First-principles data

compound & space group & functional & remark & result & measured \\
\hline
tetragonal iron monotelluride & - & rev-vdW-DF2 & - & atomic volume 21.2 A^3/atom & FeTe (P63/mmc): volume 17.67 Å³/atom (diffraction) \\
AuBiS$_2$ & P3m1 & PET-OMAD-S (machine-learned potential) & without LO-TO splitting & highest Γ-point phonon frequency 271 1/cm & - \\
YAlSe3 & R32 & HSE06@PBE & - & calculated band gap 1.98 eV & - \\
fluorite-type silicon dioxide & - & GW (G₀W₀@PBE) & - & calculated band gap 3.34 eV & SiO2 (phase not stated): band gap 9.0 eV (300 K) \\